Computed values

| Formula | Space group | measured | Theory | Remark | Theoretical electronic band gap [eV] |
|---|---|---|---|---|---|
| AlNaO4Pt | Imma | - | HSE06 | - | 3.7 |
| SnSr4Te5 | C2/m | - | HSE06 | - | 2.4 |
| Cu6LuO22Ta7 | R-3 | - | r2SCAN+U | - | 2.2 |
| AgLiSb2Se4 | P2_1/m | - | HSE06 | - | 1.6 |
| Cd4SnGe2SiAs8 | P-4 | - | HSE06 | - | 0.7 |
| GeIrS2 | P2_1/c | - | r2SCANh | - | 0.7 |
| TmAgTe2 | P-3m1 | - | HSE06 | 4f levels left out | 1.2 |
| orthorhombic yttrium tungstate | - | - | HSE06 | - | 6.2 |
| AgAlCdTe4Zn | I-4 | - | r2SCAN | - | 1.5 |
| Rb3Bi2As5 | P41 | - | HSE06 | - | 1.6 |
| CdZnTeS | P3m1 | - | HSE06 | - | 1.5 |
| AgCsIn2Te4 | C2/c | - | HSE06 | - | 1.6 |
| Ga4GeSiTe2 | I-42m | - | HSE06 | - | 0.9 |
| TlNbO2F2 | Amm2 | - | DD-RSH-CAM with spin-orbit coupling | - | 5.3 |
| LiVO3 | R-3 | LiVO3 (C2/c): band gap 3.1 eV (powder, 295 K, diffuse reflectance) | HSE06 | - | 4.1 |
| Al4Ir2O9 | P-3c1 | - | HSE06 | - | 3.8 |
| Al2Ba3Si3 | P-62m | - | vdW-DF3-opt2 | - | 0.0 |
| pyrophyllite dehydroxylate (Al2O11Si4) | - | - | HSE06 | - | 6.1 |
| In3O4 | R-3m | - | r2SCAN+rVV10 | - | 0.3 |
| CaPb4Te5 | I4/m | - | HSE06 | - | 1.6 |
| Hf7O16Sr2 | R-3 | - | r2SCAN | - | 5.0 |
| Mg2S4Sn | P2/m | Mg2S4Sn (orthorhombic, Pnma): band gap 2.05 eV (approximate) | HSE06 | - | 1.3 |
| KTmMo2O8 | Pbcn | - | HSE06 | 4f levels left out | 5.1 |
| Al6As4Ga3Sb5 | Imm2 | - | HSE06 | - | 1.1 |